Computed values

Within PET-OMat-S (machine-learned potential), Hf5Pd3 (P4/mmm) (remark: without LO-TO splitting) is found to have a highest phonon wavenumber at q = 0 (without LO–TO splitting) of 155 1/cm.
Mo3Pt5 (P4/mmm) was studied in GGA-PBEsol, where its lowest zone-center optical phonon frequency (negative if imaginary) equals 44.69 1/cm.
B2AsN (R3m) was studied in PET-MAD-S 1.6 (machine-learned potential), where its enthalpy of formation equals -0.02 eV/atom.
Within HSE, NaAu3ZrTe4 (P-42m) (-2.4% biaxial strain in the (100) plane) is found to have a theoretical minimum direct band gap of 1.479 eV, a hole effective mass (harmonic mean over directions) of 0.535 m₀, an energy relative to the unstrained structure of 7.160 meV atom⁻¹ and a mean in-plane normal stress in the tension-positive convention of -1.583 GPa.
LaIrSbO6 (P312) (on the lattice of LaTaSbO6) was studied in TM, where its electronic DOS in a window of about ±0.2 eV centered on the Fermi energy equals 0.496 states/eV per atom, its spin polarisation near the Fermi level equals -90.69 % and its maximum site-projected spin moment equals 0.639 μB.
W5CoRu5Pt (Imm2) was studied in rVV10, where its electronic DOS in a window of about ±0.4 eV centered on the Fermi energy equals 0.862 states/eV per atom.
MnFeCoNi (Pmmm) was studied in PET-OMat-S (machine-learned potential), where its enthalpy of formation equals 0.03 eV/atom.
Experiment gives GaS (3-layer polytype, R-3m) a band gap of 2.55 eV (film, room-temperature photoluminescence). Within rSCAN, GaS (R-3m) (at 2 GPa) is found to have a theoretical minimum direct band gap of 2.144 eV.
C5As4 (R3c) was studied in BEEF-vdW, where its V/N equals 29.4 Å³ per atom.
Within GGA-PBEsol, Mn14RuCo (P4/mmm) is found to have a density ρ of 9.155 g/cm³, an average nearest-neighbor distance of 2.427 Å, a lattice parameter a of 4.919 Å, a c-axis lattice parameter of 6.965 Å and a Ru-site bond length averaged over the 12 nearest neighbours of 2.494 Å.
In the lab, unstrained Ni0.5Pt0.5 (alloy, Fm-3m) shows a saturation moment per atom of 0.22 μB (average moment per atom). L10 NiPt (+3% shear strain between [001] and [100]) was studied in HSE (remark: doubtful: the cells may be in different spin or electronic states, so their differences needn't come from the stated change), where its net magnetic moment μ equals 0.78 μ_B/atom.
Within GGA-PBEsol, MnCo2Pt8 (C2/m) (-1% biaxial strain in the (100) plane) is found to have a V/N of 14.0 Å³ per atom.
Ti3InN (Pm-3m) (-2.4% uniaxial strain along [001]) was studied in DFT-LDA, where its energy relative to the unstrained structure equals 2.001 meV atom⁻¹ and its σ (uniaxial, tension positive) equals -2.882 GPa.
Pb2Cd3SnS6 (P3m1) was studied in GGA-PBEsol (remark: doubtful: the gap is so narrow that the bands may be inverted), where its m_e* equals 0.20 m₀.
Within HSE, GaAl3N3Sb (Cm) is found to have an enthalpy of formation of -0.59 eV/atom.
Within PET-OMat-S (machine-learned potential), Co6Pd2SiGe3 (P3m1) is found to have a C11 of 232.1 GPa, a C12 of 200.5 GPa, a C13 of 114.3 GPa, a C33 of 154.7 GPa and a C44 of 43.52 GPa.